Calculated properties

According to GFN1-xTB (tight binding), ordered AlP0.5As0.25Sb0.25 [Pmm2, No. 25] ([100] axis strained uniaxially by +1.5%) has an energy relative to the unstrained cell of 1.341 meV/atom and a uniaxial stress, positive in tension of 1.262 GPa.
According to DFT-PBEsol, Al6N5P [P3m1, No. 156] ((0001) biaxial strain, ε = -2%) has a computed band gap of 0.00 eV.
At the WC level, ordered Mg0.25Cd0.5Hg0.25Te [Cm, No. 8] ([001] axis strained uniaxially by +1.2%) shows an electron effective mass of 0.07 electron masses.
According to PBE+D3(BJ), ordered OsSe1.5Te0.5 [P3m1, No. 156] has a density of 9.716 g/cm³, a mean distance to the nearest neighbour of 2.528 Å, a lattice constant a of 3.507 Å, a lattice constant c of 11.95 Å and a mean distance from the Os site to its 6 nearest neighbours of 2.552 Å.
According to SevenNet-l3i5 (machine-learned potential), Zr2Nb2WRe [C2/m] (remark: without LO-TO splitting) has a highest zone-center phonon of 263 cm⁻¹.
At the HSE06@PBE level, Hg2CdMg3Te6 [Pm, No. 6] shows a computed band gap of 1.10 eV.
According to DFT-PBE, Ba2SrZr3O9 [P4mm] (on the lattice of Ba2SrTi3O9) has an electron effective mass of 0.57 electron masses.
At the DFT-PBE level, In2AlP2As [P3m1] shows an electron effective mass of 0.06 electron masses.
According to DFT-PBE, FeRu [Cmmm, No. 65] (under 8 GPa) has a longest distance from Fe to its first shell of neighbours of 3.007 Å and a change in volume of -3.537 %.
At the DFT-PBEsol level, FeB-type NiY shows a volume of 19.3 Å³ per atom. When it is measured, the volume is 20.34 Å³/atom (diffraction).
According to DFT-PBE, Ru8La3B6 [Fmmm, No. 69] has a volume of 14.2 Å³ per atom.
At the DFT-PBEsol level, In2Lu3As5 [C2/m, No. 12] shows a density of states within about 0.2 eV of the Fermi level of 0.213 states/eV per atom.
According to DFT-PBEsol, SnGaFe6 [P4/mmm, No. 123] (under 15 GPa) has a magnetic moment of 1.65 μB per atom.
According to DFT (LDA), Al3BiO6 [R3, No. 146] has a volume of 9.8 Å³ per atom.
At the DFT-PBEsol level, SnGeSeTe [R3m] (-3% biaxial strain in the (0001) plane) shows a computed band gap of 0.00 eV.
At the DFT-r2SCAN level, orthorhombic perovskite ZrSrO3 [Pnma, No. 62] shows an electron effective mass of 0.69 electron masses.
At the DFT-PBE level, PtSn3S8 [R-3m, No. 166] ((0001) biaxial strain, ε = +1.6%) shows a computed smallest direct gap of 1.018 eV.
At the DFT (LDA) level, ZnO [P63/mmc, No. 194] shows a volume of 13.0 Å³ per atom. In experiments on ZnO (P63mc), the volume is 11.80 Å³/atom (diffraction).
At the DFT-r2SCAN level, zinc-blende MnN [F-43m, No. 216] ((110) biaxial strain, ε = -1%) shows a volume of 9.4 Å³ per atom.
At the DFT-PBE level, HfS2 [Fm-3m, No. 225] shows a formation energy of -1.24 eV per atom.
At the DFT-r2SCAN level, Al2Ru4NbTi [P4/mmm, No. 123] ((001) biaxial strain, ε = +1%) shows a volume of 14.4 Å³ per atom.
At the r2SCAN+SOC level, BeLa2Sb2Te [P-6m2] (at 1.5 GPa) shows a hole mass (harmonic mean over directions) of 0.410 m_e.
At the DFT-PBE level, ordered PbHf0.5Ti0.5O3 [P4/mmm, No. 123] shows a lowest optical phonon at the zone centre (negative if imaginary) of -223.3 cm⁻¹.
At the DFT-PBE level, TaHfSr2O6 [P4/mmm, No. 123] shows a formation energy of -3.10 eV per atom.
According to DFT-PBE, ZrCoLa2O6 [Fm-3m, No. 225] (remark: not the ground state; doubtful) has a volume of 13.2 Å³ per atom.
According to DFT-PBE, Sn2CuAu [Pmma, No. 51] (+3% uniaxial deformation along [010], cell otherwise fixed) has a computed band gap of 0.00 eV.
According to DFT (LDA), Cu2PtO4 [I41/a, No. 88] has a formation energy of -0.78 eV per atom.
At the DFT-PBE level, AlSc2LaN4 [P2/m, No. 10] (lattice fixed to that of YSc2AlN4) shows a shear modulus (Hill average) of 106.4 GPa, a Young's modulus (Hill average) of 277.1 GPa, a Poisson's ratio (Hill average) of 0.302, a longitudinal speed of sound in a polycrystal of 8.243 km/s, a transverse speed of sound in a polycrystal of 4.393 km/s and an elastic Debye temperature of 643.0 K.
According to DFT (LDA), Na3TaO8 [I-42m] has a computed smallest direct gap of 2.868 eV.
According to DFT-PBE, M'-type TaYO4 has a shortest distance from O to its first shell of neighbours of 1.886 Å and a longest distance from O to its first shell of neighbours of 2.000 Å.
At the PET-MAD-S 1.6 (machine-learned potential) level, YF3 [Fm-3m] shows a volume of 10.5 Å³ per atom. When YF3 (Pnma) is measured, the volume is 11.95 Å³/atom (diffraction).
According to HSE06@PBE, Ga4TeSeS2 [P3m1] has a computed band gap of 1.05 eV.